{"compound": "rhombohedral ordered Hf₀.₃₇₅Zr₀.₆₂₅N", "space_group": "#166", "system": "point defect Bi_Zr (site 3 of 3), 1 in every 10 substituted", "method": "DFT-PBEsol", "substitution energy [eV]": 7.4}
{"compound": "monoclinic Ag₈Al₃", "space_group": "#12", "method": "rev-vdW-DF2", "computed band gap [eV]": 0.0}
{"compound": "Mg4Sc3Ag", "space_group": "P4/mmm", "system": "Hf substituting for Sc (14-fold site), 1 in 12", "method": "AM05", "remark": "doubtful: it includes the strain energy of another functional's geometry", "substitution energy [eV]": 0.6}
{"compound": "monoclinic Ag₄CdGe₂S₇", "space_group": "#9", "method": "EV93", "computed widest gap near the Fermi level [eV]": 1.258, "computed gap between filled and empty levels [eV]": 1.258}
{"compound": "SrS", "system": "(001) slab, thickness ~15 Å, Zn replacing the outermost Sr atoms", "method": "DFT-PBEsol", "electron affinity [eV]": 6.2}
{"compound": "orthorhombic FePtCu", "space_group": "#44", "method": "DFT (r2SCAN)", "lattice constant a [Å]": 2.711, "lattice constant b [Å]": 3.673, "lattice constant c [Å]": 7.923}
{"compound": "hexagonal Nb₄GeC₂Sb(112̄0)", "space_group": "#187", "system": "8.2-Å-thick slab", "method": "vdW-DF2", "work function [eV]": 3.9}
{"compound": "orthorhombic SrO₂", "space_group": "#63", "method": "DFT-PBEsol", "volume [Å³/atom]": 17, "expt.": "SrO2 (I4/mmm): volume 13.76 Å³/atom (diffraction)"}
{"compound": "orthorhombic Ba₂PbF₆", "space_group": "#71", "method": "DFT (r2SCAN)", "volume [Å³/atom]": 19}
{"compound": "tetragonal HfGeO₄(100)", "space_group": "#113", "system": "11.6-Å-thick slab", "method": "hybrid DFT (HSE06)", "ionization energy [eV]": 8.6}
{"compound": "Hf2Ir", "space_group": "Fd-3m", "system": "Ti substituting for Hf (6-fold site), 1 in 16", "method": "DFT-PBEsol", "density of states within about 0.4 eV of the Fermi level [states/eV per atom]": 0.925}
{"compound": "tetragonal ordered In₀.₂₅Ga₀.₂₅Al₀.₅P(100)", "space_group": "#121", "system": "13.9-Å-thick slab", "method": "r2SCAN+rVV10", "electron affinity [eV]": 4.2}